| Compound | Space group | System | Method | Remark | Result | expt. |
|---|---|---|---|---|---|---|
| Al3GaO6 | R-3 | R-3 order with 29% unlike pairs | PBE0@PBE | - | calculated band gap 7.45 eV | Al3GaO6 (alloy, R-3c): band gap = 7.88 eV (film, XPS energy-loss onset) |
| tetragonal O₆Sr₂TiZr | I4/m | - | vdW-DF2 | doubtful: it includes the strain energy of another functional's geometry | ΔHf -3.58 eV/atom | - |
| Nb2S3Te | P3m1 | - | DFT-PBEsol | - | average DOS within approximately ±0.2 eV of the Fermi level 0.954 states/eV per atom | - |
| InB2N3 | P63/mcm | - | r2SCAN+rVV10 | doubtful: it includes the strain energy of another functional's geometry | ΔHf -0.66 eV/atom | - |
| CdHfMoO6 | P312 | - | vdW-DF-C09 | - | hole effective mass (harmonic mean over directions) 1.141 m₀; arithmetic mean of the Voigt and Reuss shear moduli 53.09 GPa; E_Hill 140.8 GPa; elastic stiffness c11 282.6 GPa; elastic stiffness c12 158.5 GPa | - |
| hexagonal diamond silicon | P6₃/mmc | (0001) plane strained biaxially by +1.5% | DFT-PBEsol | doubtful: the gap is so narrow that the bands may be inverted | electron band mass 0.27 m₀ | unstrained Si (phase not stated): electron mass = 0.19 m_e (light electrons (smaller of two masses)) |
| hexagonal Si₃Ti₃V₂ | P6₃/mcm | (101̄0) plane strained biaxially by +3% | DFT-PBE | - | average DOS within approximately ±0.4 eV of the Fermi level 0.733 states/eV per atom; strain energy per atom 22.65 meV per atom; direction-averaged in-plane stress σip (positive for tension) 8.332 GPa | - |
| In2GaAlO6 | R3 | +2% biaxial strain in the (11-20) plane | DFT-PBEsol | - | cell length c 14.33 Å; mass density 6.306 g cm⁻³; average nearest-neighbor distance 1.969 Å; shortest O–neighbor distance in the first coordination shell 1.894 Å; distance from oxygen to the furthest atom in its first coordination sphere 2.336 Å; (112̄0) out-of-plane strain -1.678 % | - |